DFT results

compound & symmetry & system & measured & functional & result \\
\hline
Ti$_{15}$S$_{28}$ & #155 & - & - & r²SCAN+rVV10 & formation energy per atom -1.5 eV atom⁻¹ \\
InCrS$_2$ & #13 & - & - & DFT (r2SCAN) & elastic shear modulus 32 GPa; tensile modulus 82 GPa \\
Sr$_9$Sn$_3$O$_2$ & #164 & - & - & DFT (r2SCAN) & atomic volume 31 Å3/atom \\
LaV$_3$O$_9$ & #20 & (130) surface & - & DFT (r2SCAN) & surface energy per unit area 0.5 J/m2 \\
CoSi$_3$P$_3$ & #8 & - & - & DFT (r2SCAN) & atomic volume 16 Å3/atom \\
breithauptite (NiSb) & P63/mmc & - & density 8.74 g/cm³ (breithauptite, X-ray density) & DFT (r2SCAN) & volumetric mass density 8.75 g cm⁻³; E$_{hull}$ (compound itself excluded from the hull) -76 meV atom⁻¹; cohesive energy per atom 3.85 eV atom⁻¹; DOS at the Fermi level 0.43 per eV per atom \\
Ca$_3$Sn$_2$As$_2$Se$_2$ & #164 & - & - & r²SCAN+rVV10 & magnetic moment 0.0 μ_B/atom \\
Rb$_2$GeCl$_4$ & #62 & (103) surface & - & r²SCAN+rVV10 & surface energy per unit area 0.2 J/m2 \\
CsLaIr$_4$Ge$_4$ & #129 & - & - & DFT-PBEsol & elastic shear modulus 35 GPa; tensile modulus 87 GPa \\
CaSnSiO5 & C2/c & - & - & hybrid DFT (HSE06) & calculated E$_g$ (direct) 5.51 eV \\
Mn$_3$CoN & #221 & - & - & DFT (r2SCAN) & magnetic moment 2.5 μ_B/atom \\
Mo2 N11 Na1 Sc2 Ti6 & R$\bar{3}$m, No. 166 & - & - & DFT (r2SCAN) & volumetric mass density 5.61 g cm⁻³; E$_{hull}$ (compound itself excluded from the hull) -14 meV atom⁻¹; cohesive energy per atom 6.23 eV atom⁻¹; DOS at the Fermi level 0.27 per eV per atom \\
ZrVZn$_4$ & #123 & - & - & DFT (r2SCAN) & formation energy per atom -0.1 eV atom⁻¹ \\
Ba$_2$ZnGaAsO$_3$ & #14 & - & - & hybrid DFT (HSE06) & calculated E$_{gap}$ 1.2 eV \\
ZrMo2O6 & P21/c & - & - & DFT (r2SCAN) & formation energy per atom -2.6 eV atom⁻¹ \\
MoPd$_2$ & #12 & (001) surface & - & RPBE & energy of hydrogen adsorption with the revised Perdew–Burke–Ernzerhof (RPBE) functional -0.29 eV; ΔE_OH* (RPBE) 0.88 eV; ΔE_H* − ΔE_OH* from RPBE -1.17 eV \\
MgIn$_8$ & #71 & - & - & r²SCAN+rVV10 & weighted surface energy of the Wulff shape 0.54 J/m2; equilibrium morphology flatness 1; elongation ratio of the Wulff shape 1.03; sphericity (Wulff construction) 0.95; nanoparticle formation energy (size 5 nm) 0.084 eV atom⁻¹ \\
Cs$_2$AgBiCl$_6$ double perovskite & - & - & volume 31.43 Å³/atom (293 K, diffraction) & HSEsol & atomic volume 31 Å3/atom \\
Li$_2$Sr$_2$ScGaN$_4$ & #4 & - & - & DFT (r2SCAN) & atomic volume 14 Å3/atom \\
Ca$_2$BeAl$_2$Si$_3$ & #156 & - & - & DFT (r2SCAN) & volumetric mass density 2.32 g cm⁻³; E$_{hull}$ (compound itself excluded from the hull) 39 meV atom⁻¹; cohesive energy per atom 3.99 eV atom⁻¹; DOS at the Fermi level 0.12 per eV per atom \\
Cu$_3$Al$_7$O$_{12}$ & #162 & - & - & r²SCAN, averaged at 300 K, over all directions & average hole effective mass 5.71 m_e \\
ScMoO$_2$ & #15 & - & - & r²SCAN+U & formation energy of a surface O vacancy 5.96 eV \\
Hf2GeSeS4 & P3m1 & - & - & hybrid DFT (HSE06) & magnetic moment 0.0 μ_B/atom \\
Sr$_2$NiBi & #62 & - & - & DFT-PBEsol & atomic volume 30 Å3/atom \\
InSb2Se6 & P-31m & (10-11) surface & - & r²SCAN+rVV10 & surface energy per unit area 0.3 J/m2 \\
SrAu$_2$SnSe$_4$ & #23 & - & - & rev-vdW-DF2 & magnetic moment 0.0 μ_B/atom \\
Cs$_2$Hf$_2$O$_5$ & #12 & - & - & DFT (r2SCAN) & elastic shear modulus 26 GPa; tensile modulus 69 GPa \\
BeGe$_2$B$_2$O$_8$ & #142 & - & - & DFT (r2SCAN) & formation energy per atom -2.2 eV atom⁻¹ \\
NiTeO3 & Pbca & - & - & r²SCAN+U & elastic shear modulus 32 GPa; tensile modulus 83 GPa \\
Cd$_2$TeS & #156 & - & - & r²SCAN+rVV10 & formation energy per atom -0.6 eV atom⁻¹ \\
Lu$_{15}$W$_8$MoO$_{48}$ & #1 & - & - & DFT (r2SCAN) & atomic volume 12 Å3/atom \\
BiInO2F2 & P2/c & - & - & G0W0 with spin-orbit coupling & calculated E$_{gap}$ 4.2 eV \\